Simulation summary

Formula	Space group	Method	Result	lab value
lanthanum platinum borocarbide (LaPt₂B₂C)	I4/mmm	anisotropic Eliashberg theory in PBEsol	superconducting temperature by anisotropic Eliashberg theory 7.1 K	superconducting temperature = 10.5 K
lithium copper boride Li₂CuB	P3̄m1	DFT (PBE)	magnetic moment 0.0 μB per atom	-